Computed values

CuYSb2 (P4/nmm), (113)-oriented surface | r2SCAN meta-GGA | work function φ 4.12 eV
Y3Sc2Ga3O12 (Ia-3d) | HSE06 hybrid DFT | calculated minimum direct band gap 5.51 eV | calculated band-gap energy (incl. SOC) 5.49 eV
Nd5Te7 (C2/m) | r2SCAN+rVV10 | atomic volume 34.6 A^3/atom
Zr5Ge3C (P6_3/mcm), (11-20)-oriented surface | r2SCAN meta-GGA | work function φ 4.36 eV
Sn2Pd (I4_1/acd), (102)-oriented surface | the study of adsorption in HSE06+D4 (starting from r2SCAN's structures) | adsorption energy of hydrogen from HSE06 with the D4 dispersion correction 0.15 eV | E_ads of CO (HSE06+D4) -0.92 eV | E_ads(H) − E_ads(CO) (HSE06+D4) 1.08 eV
Ni2AuSn4 (R-3m) | r2SCAN meta-GGA | atomic volume 19.7 A^3/atom
CdY3O (Pm-3m) | r2SCAN+rVV10 | atomic volume 21.6 A^3/atom
Y15CoO32 (Cm) | r2SCAN meta-GGA | atomic volume 12.7 A^3/atom
Pt2Cu (Pnma), (203) surface | r2SCAN meta-GGA | γ_surf 1.68 J/m^2
epsilon-bismuth oxide (Pccn), pH: 7 | a Pourbaix diagram (r2SCAN, with tabulated energies of ions and oxides) | aqueous decomposition free energy ΔG_pbx at 1.23 V and pH 7 0.02 eV per atom | mole fraction of constituent elements other than O and H leached or evolved as gas at 1.23 V, pH 7 0.00 % | volume ratio of oxygen-containing solid products to the parent phase at pH 7 and 1.23 V 0.9
Ru3Sr6O14 (P3) | r2SCAN+rVV10 | crystal elongation from the Wulff construction 1 | ECS flatness 1 | fractional area of the dominant set of symmetry-equivalent faces on the Wulff polyhedron 52 % | Wulff-shape surface energy Σγ_hkl A_hkl/ΣA_hkl 0.70 J/m^2 | E_form (5 nm NP) -2.124 eV per atom | sphericity (Wulff construction) 0.92
Ti2NdLiO6 (Pmc2_1) | HSE06 (on a learned potential's structures, which DFT didn't relax again where its forces were small, with any size correction from that potential's own relaxations, and in HSE06's lattice) | E_m (Cu_i, lowest-barrier path, HSE06) 0.195 eV